Calculated properties

AlIn3N4 (space group P-43m) was studied in PBE, where its electron effective mass m* equals 0.06 mₑ.
ringwoodite (Mg2SiO4) (uniaxial strain ε = -0.8% along [110]) was studied in mBJ, where its electron effective mass m* equals 0.45 mₑ.
CsTaS3 (space group P6_3mc) ((0001) in-plane biaxial strain of -1%) was studied in HSE06@PBE, where its theoretical direct band gap equals 1.277 eV.
ordered Sc0.875In0.125N (space group C2/m) (under biaxial strain of +1% in the (010) plane, other dimensions fixed) was studied in PBEsol, where its hole effective mass mh* harmonically averaged over directions equals 0.364 mₑ.
IrPtGeSi (space group Pm) ((010) in-plane biaxial strain of +1%) was studied in PBE, where its first-shell Ge bond distance (max.) equals 2.960 Å and its out-of-plane strain ε⊥ for the (010) orientation equals -1.029 %.
W2ReS6O3 (space group Cmmm) was studied in LDA (remark: doubtful: it includes the strain energy of another functional's geometry), where its formation enthalpy equals -0.83 eV per atom.
Within LDA, LiNbO3 (space group C2/m) ((010) in-plane biaxial strain of -1.5%) (remark: doubtful) is found to have an electron effective mass m* of 3.34 mₑ.
Within SevenNet-l3i5 (machine-learned potential), HfZrO4 (space group Pc) is found to have a mean atomic volume of 12.0 Å³ per atom.
ZrSnPt2S8 (space group C2/m) was studied in PBEsol (remark: doubtful: it includes the strain energy of another functional's geometry), where its formation enthalpy equals -0.69 eV per atom.
GeIn3SbSe7 (space group P3m1) was studied in rev-vdW-DF2, where its mass density equals 5.952 g/cc, its mean NN distance equals 2.756 Å, its lattice constant a equals 4.011 Å, its unit cell dimension c equals 21.86 Å and its avg. NN distance at the In site (6 neighbors) equals 2.824 Å.
B2 TiCu was studied in AM05, where its net magnetization equals 0.12 μB per atom.
MgTiO3 (space group C2/m) (+3% biaxial strain in the (001) plane) was studied in PBEsol (remark: without LO-TO splitting), where its highest Γ-point phonon frequency equals 799 cm-1. In experiments on unstrained MgTiO3 (R-3), the highest zone-centre phonon is 714 cm⁻¹ (powder, 293 K, Raman spectroscopy).